DFT results

- ZrO2 (Pca21): SCAN calculated band gap 4.3 eV; vs measured: ZrO2 (P21/c): band gap = 5.5 eV
- TaWN2 (P3m1, no. 156), ε_biax = +1.5% in the (0001) plane: PBE strain normal to the (0001) plane -1.341 %
- KBiTi2O6 (P4/mmm): PBEsol (remark: doubtful) hole mass (harmonic mean over directions) 1.522 m_e
- ZrPtSe4 (P2/m), -1.5% uniaxial strain along [100]: LDA energy relative to the unstrained cell 0.578 meV/atom, uniaxial stress, positive in tension -0.589 GPa